First-principles data

PBEsol+DMFT gives a neutral Fe vacancy (site 1 of 3) in Sr4RuFe3O12 [P4/mmm] (40-atom cell) a largest lasting magnetic moment of any d shell in the paramagnetic regime of 3.450 Bohr magnetons and a largest instantaneous d-electron local moment of 3.644 Bohr magnetons. PET-OMat-S (machine-learned potential) gives a (100)-oriented surface of BaAg2Ge2 [No. 139] (t_film = 4.6 Å) a specific surface energy of 0.65 J/m². When GeSe2 (I-42d) is measured, a = 5.731, c = 9.691 Å (powder X-ray diffraction). hybrid DFT (HSE06) gives GeSe2 [No. 122] a lattice parameter a of 6.007 Å and a c-axis lattice parameter of 9.535 Å. DFT (PBEsol) gives RhPdNi2Ge2 [P4mm] a density of electronic states g(E) within roughly 0.4 eV on either side of the Fermi level of 0.451 states/eV per atom. MACE-MPA-0 (machine-learned potential) gives TaNb2W13 [No. 38] a shear sound speed (polycrystalline) of 2.779 km/s and a Debye characteristic temperature from elastic data of 364.9 K. hybrid DFT (HSE06) gives a substitutional O impurity at the N site (ON) (site 1 of 3) in ZrNb5N6 [No. 187] (site fraction 1/24) a density of electronic states g(E) within roughly 0.4 eV on either side of the Fermi level of 0.186 states/eV per atom. evGW0@PBEsol gives a two-dimensional crystal of WMoSe2Te2 [No. 8] (number of layers: 3) a calculated direct band gap of 1.512 eV. r²SCAN+D3(BJ) predicts that a two-dimensional crystal of MgS2C2O6F6 [No. 148] (1 monolayer) has a ΔE_f of -1.80 eV per atom. DFT (r2SCAN) gives neutral interstitial N (N_{i}) in Sc2ZrIr9 [No. 123] (24 atoms/cell) a maximum change in position of a host atom of 0.110 Å. hybrid DFT (HSE06) predicts that a (11-20)-oriented surface of LaCo2 [No. 191] (t_film = 5.8 Å) has a calculated band gap of 0.00 eV. DFT (r2SCAN) predicts that a (100)-oriented surface of TiPd5Cu2 [No. 139] (t_film = 5.9 Å) has a density of electronic states g(E) within roughly 0.2 eV on either side of the Fermi level of 0.542 states/eV per atom. DFT (PBEsol) gives a (100)-oriented surface of WSnF5 [No. 15] (t_film = 8.4 Å) a specific surface energy of -0.09 J/m². Measurements on undoped InGaO3 (β-Ga2O3 type, C2/m) find a band gap of 3.3 eV (approximate). DFT (PBEsol) predicts that a substitutional Fe impurity at the Ga site (FeGa) in hexagonal InGaO3 (site fraction 1/6) (remark: doubtful) has a calculated largest energy gap near the Fermi level of 1.014 eV. hybrid DFT (HSE06) predicts that TaMo15 [Pm-3m] has a density of electronic states g(E) within roughly 0.4 eV on either side of the Fermi level of 0.428 states/eV per atom. vdW-DF-cx predicts that LaN2 [No. 139] has a density of electronic states g(E) within roughly 0.4 eV on either side of the Fermi level of 0.585 states/eV per atom. DFT (r2SCAN) predicts that a (100)-oriented surface of HfTi4MoN6 [No. 12] (t_film = 4.5 Å) has a specific surface energy of 2.90 J/m². DFT (PBEsol) gives Ba6Mg6AsP5H6 [P31m] a m_h* (harmonic average over directions) of 0.476 m0 and a mixing energy relative to BaMgAsH and BaMgPH in the P3m1 structure of 0.494 meV per atom. HSEsol gives a two-dimensional crystal of TiMoReS6 [No. 8] (1 monolayer) a vacuum work function of 5.64 eV. DFT (PBEsol) predicts that a (101)-oriented surface of Li4SSe [No. 123] (t_film = 10.0 Å) has a specific surface energy of 0.35 J/m². rVV10 gives a substitutional P impurity at the Te site (PTe) (site 2 of 2) in In4Te2SeS [No. 160] (site fraction 1/8) a substitutional energy of 1.00 eV. hybrid DFT (HSE06) gives a neutral S vacancy (next to 6 Pb) in MgPb2S2Se [P3m1] (24-atom cell, from the pure elements) a ΔE_f of 2.21 eV. hybrid DFT (HSE06) gives Pd substituting for Cu in RuCu3Al8 [Pm-3m] (1 in 6) a substitutional energy of -1.63 eV. hybrid DFT (HSE06) predicts that a (11-20)-oriented surface of Ni3Fe [No. 166] (t_film = 3.7 Å) (remark: doubtful: it includes the strain energy of another functional's geometry) has a specific surface energy of 1.65 J/m². B3LYP gives BaCa2P2 [No. 164] a calculated band gap of 2.71 eV. hybrid DFT (HSE06) gives the (100) surface of CaAuInGa [C2/m] (10.4 Å film) a vacuum work function of 3.17 eV. DFT (PBEsol) predicts that Ba2CuH6 [I4/mmm] (remark: doubtful: it relaxed to a cell whose proportions differ from the given one's by over 8%) has a density of electronic states g(E) within roughly 0.4 eV on either side of the Fermi level of 0.138 states/eV per atom. DFT (r2SCAN) predicts that a substitutional Cd impurity at the Ga site (CdGa) in Ca5PdGa2 [No. 69] (site fraction 1/8) has a density of electronic states g(E) within roughly 0.4 eV on either side of the Fermi level of 0.698 states/eV per atom. PET-OMAD-S (machine-learned potential) predicts that a substitutional Rb impurity at the Ba site (RbBa) in BaPt2In [No. 194] (site fraction 1/8) has a substitutional energy of 1.69 eV. hybrid DFT (HSE06) predicts that a (11-20)-oriented surface of ScAgTe2 [No. 160] (t_film = 4.2 Å) has a specific surface energy of 0.27 J/m². hybrid DFT (HSE06) gives a neutral Se vacancy (VSe) in BeZn3S2Se2 [No. 35] (32-site supercell, all Δμ = 0 relative to the elemental phases) (remark: doubtful: it includes the strain energy of another functional's geometry) a ΔE_f of 3.39 eV. DFT (r2SCAN) predicts that a neutral Sc vacancy (VSc) (site 3 of 4) in YSc4In3N8 [No. 6] (32 atoms/cell) has a calculated largest energy gap near the Fermi level of 1.243 eV and a calculated HOMO-LUMO energy gap ΔE_HL of 0.000 eV. optPBE-vdW predicts that a substitutional Zr impurity at the Hf site (ZrHf) in MgHfFe4 [No. 216] (site fraction 1/4) has a density of electronic states g(E) within roughly 0.4 eV on either side of the Fermi level of 0.919 states/eV per atom, a spin polarization near the Fermi level of -5.30 %, a total magnetic moment per cell of 23.94 Bohr magnetons and a highest spin magnetic moment among all atomic sites of 1.678 Bohr magnetons.